Calculated properties

| Compound | Space group | Case | Functional | Result | measured |
|---|---|---|---|---|---|
| (001)-oriented La2Co surface | Pnnm, orthorhombic | spin polarization neglected | PBE | work function 2.8 eV | - |
| KTl2InCl4 | Imm2, orthorhombic | neutral vacant Cl site | r2SCAN+rVV10 | change of the net moment by a vacancy 0.00 μB | - |
| Ba2Br4·H2O | Pmm2, orthorhombic | - | r2SCAN | magnetic moment 0.0 μB/atom | - |
| B(C(C(F)(F)F)C(F)(F)F)(N(C)CC(F)(F)F)2, 450 °C | - | - | B3LYP-D3(BJ) saddle energies with OrbMol vibrations in transition-state theory and a hole-coating simulation | log10 of the exposure that coats the hole, in Pa·s 8.07; log10 of the slower surface's coated share -2.51 | - |
| MoSe2 doped to 10^20 cm⁻³ with niobium and grown at 1100 °C with the anion chemical potential a fraction 0.9 of the way from the anion-poor to the anion-rich limit | - | - | VASP (PBEsol with hybrid band edges) | log10 of the holes per cm³ 19.07; log10 of the solubility per cm³ 20.58; supersaturation -0.450 eV | - |
| CaMgAg2 | Fm-3m | - | r2SCAN | magnetic moment 0.0 μB/atom | - |
| Li3AgRe4O8F16 | P1, triclinic | - | r2SCAN+rVV10 | density 5.29 g/cm³; energy above competing phases 15 meV/atom; cohesive energy 4.66 eV/atom | - |
| La2SbI2 | P-3m1, trigonal | - | vdW-DF-cx | exfoliation energy 13.5 meV/Å² | - |
| 2H-AlN layer (10 µm, 6e16 cm⁻³ doping) | - | - | VASP (mBJ) | breakdown voltage 2690 V; peak field at breakdown 8.40 MV/cm; log10 of the tunnelling current at breakdown -7.05 A/cm²; electrons' drift velocity at breakdown 0.673 10⁷ cm/s | - |
| B2SeS | P3m1 | - | optB88-vdW | magnetic moment 0.0 μB/atom | - |
| γ-TaON | - | - | HSE06 | calculated least direct gap 3.66 eV | smallest direct gap = 2.59 eV (powder, optical) |
| NiSi2 (C1) evaluated at 0.15 on the Si-richness scale | - | - | Our DFT code (PBE, five facets) | share of the leading facets 59.7 % | - |
| compound BCl3 at 200 degrees C | - | - | B3LYP-D3(BJ) saddle energies with OrbMol vibrations in transition-state theory | log10 of the selectivity for oxide -4.31 | - |
| Cu7Hg2Ga7Cl32 | P1, triclinic | - | HSE06 | calculated band gap with spin-orbit coupling 1.35 eV | - |
| (001)-oriented BaPtCd surface | Pnma, orthorhombic | - | PBE | work function 2.3 eV | - |
| germanium (dopant: gallium, concentration: 10^15.4 atoms/cm³, growth temperature: 700 °C) | - | - | VASP (PBEsol with hybrid band edges) | log10 of the holes per cm³ 15.40; supersaturation -1.53 eV | - |